Calculations on tetragonal BeZn3S4 in I-42m with r2SCAN yield an electron effective mass of 0.24 electron masses.
Calculations on powellite (CaMoO4) (+1% (110) biaxial strain) with DD-RSH-CAM yield a theoretical band gap of 6.47 eV. When unstrained CaMoO4 (tetragonal scheelite, I41/a) is measured, the band gap is 3.79 eV (powder, UV-vis diffuse reflectance).
Calculations on cubic Zn2Sn in Fm-3m with LDA yield a lowest optical phonon at the zone centre (negative if imaginary) of 112.1 cm⁻¹.
With PBEsol, we obtain for Cs2AgBiCl6 double perovskite (-2.4% biaxial strain in (001), no Poisson relaxation) (remark: without LO-TO splitting) a highest zone-center phonon of 300 cm⁻¹. Measurements on unstrained Cs2AgBiCl6 (Fm-3m) find a highest zone-centre phonon of 282 cm⁻¹ (powder, Raman).
With LDA, we obtain for rhombohedral ordered Sn0.4Ge0.6S0.4Se0.6 in R3m (uniaxial strain ε = -0.75% along [0001]) (remark: doubtful: it relaxed to a cell whose proportions differ from the given one's by over 8%) an energy relative to the unstrained cell of 0.186 meV/atom and a uniaxial stress, positive in tension of -0.359 GPa.
With HSE06, we obtain for NaLiHgSiSe4 in I-4 a formation energy of -0.79 eV per atom.
Calculations on Ga4B2As3Sb3 in P3m1 (+0.5% biaxial strain in the (0001) plane) with r2SCAN yield a theoretical band gap of 0.00 eV.
With r2SCAN, we obtain for tetragonal Lu2PdAg in P4/mmm (uniaxial strain ε = +1% along [110]) a mean transverse strain of -0.315 %.
With r2SCAN, we obtain for full-Heusler TaFe2Al in Fm-3m (+2.4% (110) biaxial strain) a density of 10.17 g/cm³, a mean distance to the nearest neighbour of 2.537 Å, a shortest distance from Ta to its first shell of neighbours of 2.539 Å, a longest distance from Ta to its first shell of neighbours of 2.599 Å and a strain normal to the (110) plane of -1.387 %.
With BEEF-vdW, we obtain for WRh3 in P63/mmc a volume of 14.5 Å³ per atom. Experimentally, it has a volume of 14.00 Å³/atom (diffraction).
Calculations on tetragonal CoPt4Ni in P4/mmm with PBEsol+DMFT yield a largest lasting moment of a d shell in the paramagnet of 1.326 μB, a largest instantaneous moment of a d shell of 1.802 μB and a mass enhancement of the quasiparticles of 2.090.
With MACE-MPA-0 (machine-learned potential), we obtain for Sc2ZrInO in P4/mmm a volume of 18.2 Å³ per atom.
Calculations on ScGaAl2N4 in P-42m (-4.5% uniaxial strain along [001]) with PBEsol yield an energy relative to the unstrained cell of 8.181 meV/atom and a uniaxial stress, positive in tension of -4.421 GPa.
Calculations on monoclinic ordered Zr0.5Ti0.5SeTe in P2/m with LDA yield a density of states within about 0.2 eV of the Fermi level of 0.297 states/eV per atom.
Calculations on monoclinic ZrMoS4 in Pm (-1.5% (001) biaxial strain) with GFN1-xTB (tight binding) (remark: doubtful: it relaxed to a cell whose proportions differ from the given one's by over 8%) yield a volume of 18.9 Å³ per atom.
Calculations on monoclinic ScAlTa2O8 in P2/m with PET-OMAD-S (machine-learned potential) yield a shear modulus (Hill average) of 101.0 GPa, a Young's modulus (Hill average) of 260.7 GPa, a Poisson's ratio (Hill average) of 0.290, a longitudinal speed of sound in a polycrystal of 6.966 km/s, a transverse speed of sound in a polycrystal of 3.787 km/s and an elastic Debye temperature of 565.0 K.
With HSE06, we obtain for Ba2CoO3 in Immm a volume of 16.7 Å³ per atom.
With PBEsol, we obtain for Sc2SbSe in P4/mmm a density of states within about 0.2 eV of the Fermi level of 0.453 states/eV per atom, a mean Fermi velocity of 5.535 10⁵ m/s, a shear modulus (Hill average) of 45.46 GPa, a Young's modulus (Hill average) of 114.4 GPa, an elastic constant C11 of 133.8 GPa and an elastic constant C12 of 79.11 GPa.
With r2SCAN, we obtain for monoclinic ordered CsK1.5Na0.5H2Cl in C2 a lowest optical phonon at the zone centre (negative if imaginary) of 38.39 cm⁻¹, a mean electronic relative permittivity of 2.339 and a long-wavelength refractive index (mean over directions) of 1.530.
Calculations on InAl4As3P2 in Imm2 with HSE06 yield a theoretical smallest direct gap of 1.940 eV.
Calculations on orthorhombic Cu2GeSe3 (+0.5% (010) biaxial strain) with HSE12s yield an energy relative to the unstrained cell of 0.392 meV/atom and a mean in-plane stress, positive in tension of 0.576 GPa.
With r²SCAN+rVV10, we obtain for orthorhombic CoTeI in Pmmn (3 GPa) (remark: without LO-TO splitting) a highest zone-center phonon of 268 cm⁻¹.
With PBEsol, we obtain for tetragonal BaMgAg2In in I-4m2 a theoretical band gap of 0.00 eV.
Calculations on rhombohedral Hf2V3Co in R-3m (+2% [11-20] uniaxial strain, lateral dimensions fixed) with HSE06 (remark: without LO-TO splitting) yield a highest zone-center phonon of 323 cm⁻¹.